First-principles data

r2SCAN run on beta-copper pyrovanadate (C2/c) finished: bulk modulus = 80 GPa; vs experimental value: bulk modulus = 53.9 GPa (single crystal, single-crystal X-ray diffraction in helium)
r2SCAN run on AlB2-type yttrium diboride finished: bulk modulus = 167 GPa
r2SCAN+rVV10 run on orthorhombic HgCd2Se2S (Cmc21) finished: bulk modulus = 56 GPa
r2SCAN run on hexagonal FePt3 (P-6m2) finished: bulk modulus = 237 GPa
r2SCAN run on C16 Zr2Ni finished: bulk modulus = 123 GPa; vs experimental value: bulk modulus = 119 GPa (CuAl2 type (C16), extrapolated to 0 K)
r2SCAN+U run on CuVF6 (P-1) finished: bulk modulus = 29 GPa
r2SCAN run on Th6Mn23 (Fm-3m) finished: bulk modulus = 68 GPa
r2SCAN run on tetragonal MgMn2S4 (I41/amd) finished: bulk modulus = 65 GPa
r2SCAN run on BaSbO3 (Fm-3m) finished: bulk modulus = 137 GPa
r2SCAN+U run on orthorhombic Sr2CuF6 (Cmce) finished: bulk modulus = 73 GPa
r2SCAN run on hexagonal BaInPb (P63/mmc) finished: bulk modulus = 32 GPa
r2SCAN run on monoclinic Mg4SiS6 (Cc) finished: bulk modulus = 41 GPa
r2SCAN+U run on alpha-iron(III) oxide finished: bulk modulus = 215 GPa; vs experimental value: bulk modulus = 225 GPa (corundum type (alpha), single crystal, single-crystal XRD compression)
r2SCAN run on rhombohedral K2Ti(OH)6 (R-3) finished: bulk modulus = 41 GPa
r2SCAN run on KF (Fm-3m) finished: bulk modulus = 35 GPa; vs experimental value: bulk modulus = 30.5 GPa (NaCl structure, 298 K, adiabatic)
r2SCAN run on Y2MoO6 (P42/mnm) finished: bulk modulus = 172 GPa
r2SCAN run on triclinic CaSi2O5 (P-1) finished: bulk modulus = 136 GPa; vs experimental value: CaSi2O5 (titanite structure, A2/a, C2/c): bulk modulus = 178.2 GPa (isothermal, high-pressure phase, K' fixed at 4, high-pressure X-ray diffraction)
PBEsol run on tetragonal Cr3P (I-4) finished: bulk modulus = 260 GPa
r2SCAN run on tetragonal MnCo5Ga4 (P4/mmm) finished: bulk modulus = 177 GPa
r2SCAN run on orthorhombic Ta5Mo6Fe (Immm) finished: bulk modulus = 232 GPa
r2SCAN+U run on FeSbO3 (Pnma) finished: bulk modulus = 154 GPa
r2SCAN run on tetragonal HfZrSb (I4/mmm) finished: bulk modulus = 119 GPa
r2SCAN run on tetragonal Ti4In2C (I41/amd) finished: bulk modulus = 129 GPa
r2SCAN run on rhombohedral Mg5SeS4 (R-3m) finished: bulk modulus = 77 GPa